At the DFT-PBEsol level, tetragonal PbVNO₂ (space group P4/mmm) shows a lowest zone-centre optic mode frequency (negative when imaginary) of -484.4 cm⁻¹. According to DFT-PBEsol, tetragonal La₂NBi (space group P4/nmm) has an enthalpy of formation of -1.33 eV/atom. At the DFT (r2SCAN) level, cubic Ba₂CoPO₆ (space group Fm3̄m) (ISPIN = 1) shows a theoretical VBM–CBM gap of 0.00 eV. At the N12 level, Y3CoAl3Si2 (space group P-62m) (+4.5% shear strain between [0001] and [1-100]) shows a D(E) averaged from about 0.2 eV below to about 0.2 eV above EF of 0.288 states/eV per atom, an E_strained − E_unstrained of 13.75 meV atom⁻¹ and a shear stress component of 5.404 GPa. At the rVV10 level, C4F12O5Sb2 (space group C2/c) shows a mean atomic volume of 14.1 A^3/atom. In the lab, it shows a volume of 14.76 Å³/atom (diffraction). At the MACE-MPA-0 (machine-learned potential) level, tetragonal AuIn₂ (space group I4/mcm) shows a mean atomic volume of 23.1 A^3/atom. As measured, AuIn2 (Fm-3m) has a volume of 22.91 Å³/atom (diffraction). At the r2SCAN+D4 level, triclinic C₆H₂B₂Cl₂Se₄ (space group P1̄) (pressure: 2 GPa) shows an electron effective mass m* of 1.06 m0. According to PET-OMAD-S (machine-learned potential), monoclinic Cu₃AgZn₂Si₂S₈ (space group C2) has a bulk modulus of 84 GPa. At the hybrid DFT (HSE06) level, Pt3AgZn2 (space group P4/mmm) shows a D(E) averaged from about 0.2 eV below to about 0.2 eV above EF of 0.212 states/eV per atom. According to DFT (r2SCAN), rhombohedral Ni₂Cu₄Al (space group R3m) ((0001) plane strained biaxially by -2.4%) (remark: doubtful) has a DOS spin polarization near EF of -36.87 %. According to hybrid DFT (HSE06), Hf2OF5 (space group Immm) (remark: doubtful: it includes the strain energy of another functional's geometry) has an enthalpy of formation of -3.63 eV/atom. According to DFT-PBEsol, rhombohedral AuTaCl₆ (space group R3̄) has a directionally averaged hole effective mass (harmonic mean) of 0.725 m0. According to DFT (r2SCAN), CoPt (space group R-3m) (at 9 GPa) has a net spin moment of 1.09 μB per atom. When CoPt (tetragonal, P4/mmm) at ambient pressure is measured, the saturation moment per atom is 1.18 μB. At the DFT-PBEsol level, half-Heusler TiCoAs (remark: doubtful) shows a directionally averaged hole effective mass (harmonic mean) of 1.349 m0. According to hybrid DFT (HSE06), orthorhombic SnSi₄ (space group Imm2) has a theoretical VBM–CBM gap of 0.81 eV. At the hybrid DFT (HSE06) level, monoclinic Sr₂CuN₂O₈ (space group C2/m) shows an onset energy of strong light absorption (abs. coeff. 10/μm) of 3.909 eV, a spectral reflectance at 589 nm of 7.429 %, a refractive index n (λ = 589 nm) of 1.749, an Im(ñ) at 589 nm of 0.000, a refractive index n (λ = 193 nm) of 1.749 and an Im(ñ) at 193 nm of 0.149. At the MACE-MPA-0 (machine-learned potential) level, CoNi2Pd (space group P4/mmm) shows a mean atomic volume of 12.2 A^3/atom. At the rVV10 level, monoclinic C₁₈H₁₄N₂S₄ (space group P2₁/c) ((100) plane strained biaxially by -0.5%) (remark: doubtful) shows a directionally averaged hole effective mass (harmonic mean) of 3.819 m0. According to r2SCAN+D3(BJ), orthorhombic AgF₂ (silver(II) fluoride) (space group Immm) (ε_biax = +4.5% in the (010) plane, all other strains zero) has a theoretical VBM–CBM gap of 0.00 eV. Experimentally, unstrained AgF2 (alpha-AgF2, Pbca) has a band gap of 2.2 eV (ceramic, spectroscopic ellipsometry). According to PET-OMAD-S (machine-learned potential), trigonal Sn₆SSe₃Te₂ (space group P3m1) has a single-crystal elastic constant C44 of 44.92 GPa, a νH of 0.280, an isotropic aggregate VP of 3.616 km/s, an isotropic aggregate VS of 1.998 km/s and an elastic Debye temperature θD of 220.1 K. At the DFT (r2SCAN) level, orthorhombic MgAg₂SnTe₃Se (space group Amm2) (Cm atomic arrangement with 42% mixed pairs) shows an enthalpy of formation of -0.42 eV/atom. According to DFT-PBEsol, tetragonal SrPbW₂S₈ (space group I4̄) (remark: doubtful) has a directionally averaged hole effective mass (harmonic mean) of 1.190 m0. At the DFT-PBEsol level, rhombohedral CaY₃Al₈ (space group R3m) ((0001) plane strained biaxially by -2%) shows a mean atomic volume of 19.5 A^3/atom. At the hybrid DFT (HSE06) level, TaW5Mo (space group Fmm2) shows a D(E) averaged from about 0.2 eV below to about 0.2 eV above EF of 0.315 states/eV per atom.